At the SevenNet-0 (machine-learned potential) level, monoclinic NbMoCN (space group C2) (under biaxial strain of -3% in the (001) plane) shows a mean atomic volume of 10.7 Å3/atom.
According to PET-OMat-S (machine-learned potential), hexagonal WMoCo₆ (space group P6̄m2) (under biaxial strain of +0.5% in the (0001) plane) has a mean atomic volume of 11.6 Å3/atom.
According to r2SCAN meta-GGA, AuCu3-type LaPd₃ has a mean atomic volume of 18.6 Å3/atom. Experimentally, it has a volume of 18.85 Å³/atom (diffraction).
At the DFT (PBEsol) level, monoclinic PtNiGeSi (space group Pm) shows a mean atomic volume of 13.9 Å3/atom.
According to DFT-LDA, rhombohedral Y₂ScGaN₄ (space group R3̄m) has a mean atomic volume of 12.0 Å3/atom.
According to DFT (PBE), RbAlO2 (space group Fd-3m) (+3% biaxial strain in the (110) plane) has a mean atomic volume of 17.4 Å3/atom. Measurements on unstrained RbAlO2 (Fd-3m) find a volume of 15.47 Å³/atom (diffraction).
According to rev-vdW-DF2, tetragonal GaN₅O₁₄ (space group I4̄) (under 4.5 GPa) has a mean atomic volume of 10.4 Å3/atom. Measurements on GaN5O14 (C2) at ambient pressure find a volume of 12.78 Å³/atom (173 K, diffraction).
According to DFT (PBEsol), monoclinic Cs₂PbSe₃ (space group C2/m) (under 1.5 GPa) has a mean atomic volume of 34.9 Å3/atom.
At the r2SCAN meta-GGA level, monoclinic Co₂GeSi (space group P2₁) (uniaxially strained by -0.75% along [100]) shows a mean atomic volume of 11.2 Å3/atom.
According to DFT (PBEsol), rhombohedral PbSnNCl (space group R3m) has a mean atomic volume of 20.9 Å3/atom.
At the DFT-LDA level, orthorhombic ZrSiO₄ (space group Pmma) shows a mean atomic volume of 22.8 Å3/atom. As measured, ZrSiO4 (I41/amd) has a volume of 10.91 Å³/atom (diffraction).
According to DFT (PBE), trigonal Sn₂GeTe₃ (space group P3̄m1) has a mean atomic volume of 31.0 Å3/atom.
According to r²SCAN+D3(BJ)-ATM, monoclinic TaIrO₄ (space group P2₁/c) (under 15 GPa) has a mean atomic volume of 9.8 Å3/atom.
According to PET-MAD-S 1.6 (machine-learned potential), SnHf3Ge4 (space group P3m1) has a mean atomic volume of 26.5 Å3/atom.
At the DFT (PBEsol) level, tetragonal PtNiAl₂ (space group P4/mmm) shows a mean atomic volume of 13.0 Å3/atom.
At the PET-OMAD-S+D3(BJ) (machine-learned potential) level, monoclinic Hf₃ZrO₈ (space group C2/m) (under biaxial strain of -1% in the (001) plane) shows a mean atomic volume of 12.2 Å3/atom.